Task: estimate the GGA-PBEsol result for TiSnO3 in Amm2, No. 38 (under 5 GPa pressure).
Answer: volumetric change -4.011 %

Q: What does GGA-PBE give for CsPbIClBr in Pmmm (+1.5% shear strain between [010] and [100])?
A: The electron effective mass m* is 0.20 m₀.

Q: What does r2SCAN+rVV10 give for Co5Fe4Mn in P2/m, No. 10 (remark: doubtful: it includes the strain energy of another functional's geometry)?
A: The ΔEf is 0.13 eV per atom.

Q: What does GGA-PBE give for Ca2AsF in P-3m1, No. 164 (remark: doubtful: the gap is so narrow that the bands may be inverted)?
A: The electron effective mass m* is 0.12 m₀.

Q: What does rVV10 give for 2H-tungsten(IV) selenide in P63/mmc, No. 194 (biaxial ε∥ = -2%, (0001) plane) (remark: doubtful)?
A: The directionally averaged hole effective mass (harmonic mean) is 1.015 m₀.
Experiment gives WSe2 (1H monolayer, P63/mmc) a hole mass of 0.42 m_e (monolayer, doped, scanning SET compressibility).

Q: What does GGA-PBEsol give for ZnMg2O3 in P-3m1, No. 164 (biaxial ε∥ = +2%, (0001) plane)?
A: The lowest zone-center optical phonon frequency (negative if imaginary) is 131.0 cm⁻¹, the average ε∞ is 3.787, the n∞ (orientational average) is 1.946 and the ne − no is -0.036.

Task: estimate the SevenNet-0 (machine-learned potential) result for CoCuMo2 in P4/mmm.
Answer: G_Hill 40.52 GPa, VRH Young's modulus 116.4 GPa, elastic stiffness coefficient c11 311.9 GPa, elastic stiffness coefficient c12 276.5 GPa, elastic stiffness coefficient c13 302.8 GPa and elastic stiffness coefficient c33 449.5 GPa

Q: What does GGA-PBEsol give for Zn3MgO4 in P3m1, No. 156 (uniaxial [0001] strain of +2%)?
A: The avg. transverse strain εT is -0.629 %.

Task: estimate the GGA-PBE result for Pb2RbCsBr6 in P4/mmm, No. 123.
Answer: electron effective mass m* 0.21 m₀

Q: What does MACE-MPA-0 (machine-learned potential) give for Sn3In in Fm-3m, No. 225 (uniaxial [111] strain of -0.8%)?
A: The V/N is 27.4 Å3/atom.

Q: What does LDA give for a two-dimensional (2D) nanosheet of iridium(IV) oxide?
A: The DOS near EF (about ±0.2 eV) is 0.836 states/eV per atom.

Task: estimate the PBE+D3(BJ) result for CaLi4N2 in I41/amd, No. 141 (biaxial ε∥ = +2.4%, (001) plane).
Answer: E(ε) − E(0) 6.720 meV per atom and average in-plane normal stress (+ tensile, − compressive) 3.422 GPa

Q: What does CHGNet 0.3.0 (machine-learned potential) give for SnSi7 in Amm2 (-1% biaxial strain in the (001) plane)?
A: The V/N is 22.1 Å3/atom.

Task: estimate the GGA-PBEsol result for a sheet of SnMoS2Se2.
Answer: ΔEf -0.36 eV per atom

Q: What does r²SCAN give for cubic perovskite BaRuO3 in Pm-3m?
A: The spin polarisation near the Fermi level is -54.39 %.

Q: What does SevenNet-0 (machine-learned potential) give for Sn3Ge3N8 in R-3m?
A: The ΔEf is 0.10 eV per atom.

Task: estimate the GGA-PBE result for cubic perovskite calcium metastannate.
Answer: G_Hill 82.86 GPa, VRH Young's modulus 209.5 GPa, elastic stiffness coefficient c11 291.4 GPa, elastic stiffness coefficient c12 76.57 GPa and elastic stiffness coefficient c44 69.58 GPa
As measured, CaSnO3 (Pnma) has a shear modulus of 88 GPa (powder, ultrasonic interferometry).

Q: What does PET-OMAD-S (machine-learned potential) give for B5AlN3Sb3 in Pm, No. 6?
A: The G_Hill is 30.34 GPa and the VRH Young's modulus is 80.32 GPa.

Task: estimate the LDA (VWN) result for hexagonal Ge2Sb2Te5 in P-3m1 (on the lattice of Ge2Bi2Te5).
Answer: computed lowest direct bandgap 0.522 eV
As measured, unstrained Ge2Sb2Te5 (hexagonal, P-3m1) has an optical gap of 0.5 eV.

Q: What does GGA-PBEsol give for Nb4C3N in Pm-3m, No. 221 (cell parameters taken from V4C3N)?
A: The DOS near EF (about ±0.2 eV) is 0.283 states/eV per atom.

Q: What does GGA-PBEsol give for GaIn3P3Sb in Pm, No. 6 (+1% [010] uniaxial strain, lateral dimensions fixed)?
A: The E(ε) − E(0) is 0.786 meV per atom and the longitudinal stress in uniaxial tension (+) or compression (−) is 1.015 GPa.

Task: estimate the HSE03 result for Au5HCl4 in I4/mmm (on the lattice of Au5HBr4).
Answer: computed bandgap energy 1.04 eV

Q: What does WC give for ferrous orthotitanate in Fd-3m, No. 227?
A: The DOS near EF (about ±0.4 eV) is 0.469 states/eV per atom, the spin polarisation near the Fermi level is -99.88 % and the largest on-site spin moment is 3.533 μB.
Experiment gives Fe2TiO4 (phase not stated) an ordered moment of 4.2 μB (for Fe, 4.2 K).

Q: What does revPBE give for ZnCdMg2O4 in C2/m, No. 12?
A: The computed bandgap energy is 2.00 eV.

Task: estimate the TPSS result for Hg2AsI in P3m1, No. 156.
Answer: DOS near EF (about ±0.2 eV) 0.291 states/eV per atom and average vF 6.764 10⁵ m/s

Task: estimate the PBE0@PBE result for post-perovskite MgGeO3 in Cmcm.
Answer: computed bandgap energy 5.22 eV
When MgGeO3 (Pbca) is measured, the optical gap is 5.68 eV (polycrystal, 295 K, diffuse reflectance).

Task: estimate the HSE result for Zn2Hg3Pb3Se8 in Cmm2, No. 35.
Answer: computed lowest direct bandgap 1.409 eV

Q: What does revPBE give for Zn3SSeTe in P3m1, No. 156 (remark: doubtful: it includes the strain energy of another functional's geometry)?
A: The ΔEf is -0.58 eV per atom.

Task: estimate the HSE03 result for Mg2CrSO8 in Amm2.
Answer: computed lowest direct bandgap 3.523 eV

Q: What does LDA give for α-elemental tin in Fd-3m, No. 227?
A: The DOS near EF (about ±0.2 eV) is 0.105 states/eV per atom.

Task: estimate the SevenNet-0 (machine-learned potential) result for CaSrRb2Br6 in P21/c, No. 14.
Answer: G_Hill 6.63 GPa and VRH Young's modulus 17.46 GPa

Q: What does HSE06@PBE give for a sheet of In2TeSe?
A: The computed bandgap energy is 1.76 eV.